Simulation summary

At the DFT-PBEsol level, HfTaSi [Ima2, #46] shows a lattice constant a of 5.106 Å, a lattice constant b of 6.299 Å, a lattice constant c of 6.288 Å, a density of 12.73 g/cm³ and a mean distance to the nearest neighbour of 2.638 Å.
According to DFT-PBEsol, D022 VAl3 [I4/mmm, #139] (ε_[110] = -2.4%, uniaxial) has a lattice constant a of 3.696 Å, a lattice constant c of 8.279 Å, a density of 3.873 g/cm³, a mean distance to the nearest neighbour of 2.580 Å, a shortest distance from V to its first shell of neighbours of 2.580 Å and a longest distance from V to its first shell of neighbours of 2.775 Å. Experiment gives unstrained VAl3 (tetragonal, I4/mmm) a = 3.78, c = 8.322 Å.
At the DFT-PBEsol level, B2 YCu shows a lattice constant a of 3.428 Å, a density of 6.287 g/cm³ and a mean distance to the nearest neighbour of 2.968 Å. As measured, it has a = 3.477 Å (300 K).
According to DFT-PBEsol, Ti2HfCN2 [P3m1, #156] has a lattice constant a of 3.081 Å, a lattice constant c of 7.493 Å, a density of 8.473 g/cm³ and a mean distance to the nearest neighbour of 2.151 Å.